Calculated properties

| Formula | Space group | Case | Theory | Remark | Result | experimental value |
|---|---|---|---|---|---|---|
| KAgPtF6 | P312 | - | DD-PBE0 | - | calculated smallest direct gap 6.906 eV | - |
| HfOsCoGa | F-43m, no. 216 | - | r2SCAN | without LO-TO splitting | top optical phonon 215 cm⁻¹ | - |
| TiAu<sub>4</sub>Al<sub>3</sub> | P4/mmm, no. 123 | - | HSE06 | without LO-TO splitting | top optical phonon 276 cm⁻¹ | - |
| BaSbP | Cmmm | at 4.5 GPa | MACE-MPA-0 (machine-learned potential) | - | volume 28.4 Å³ per atom | - |
| TlF | P4/nmm | - | HSE06+BSE | - | refractive index at 589 nm with excitons 2.593 | TlF (Pbcm): refractive index 2.055 (at 589 nm) |
| BaSrCuO<sub>2</sub>Se | I4/mmm, no. 139 | +1% (001) biaxial strain | r2SCAN | - | volume 19.3 Å³ per atom | - |
| Ga<sub>3</sub>AlN<sub>3</sub>Sb | Cm, no. 8 | under biaxial strain of +2.4% in the (001) plane, other dimensions fixed | PBEsol | - | lowest optical phonon at the zone centre (negative if imaginary) 104.7 cm⁻¹ | - |
| hcp Ba | - | hexagonal close-packed starting structure | OFR2 | - | calculated band gap 0.00 eV | Ba (Im-3m): band gap 0 eV (a metal, no gap) |
| SrZrO<sub>2</sub>Te | P4mm, no. 99 | - | PBEsol | - | shear modulus (Hill average) 33.11 GPa; Young's modulus (Hill average) 88.28 GPa; elastic constant C11 178.7 GPa; elastic constant C12 52.59 GPa; elastic constant C13 66.37 GPa | - |
| Pb<sub>3</sub>HgSTe<sub>3</sub> | R3m, no. 160 | - | PET-OMAD-S (machine-learned potential) | without LO-TO splitting | top optical phonon 175 cm⁻¹ | - |
| Ca<sub>3</sub>LaFe<sub>4</sub>C<sub>4</sub> | I4mm, no. 107 | -0.5% (100) biaxial strain | r2SCAN | - | lowest optical phonon at the zone centre (negative if imaginary) 87.60 cm⁻¹ | - |
| ScAgSeTe | R-3m, no. 166 | external pressure of 0.5 GPa | PBEsol | doubtful | mean electronic relative permittivity 13.90; long-wavelength refractive index (mean over directions) 3.729 | - |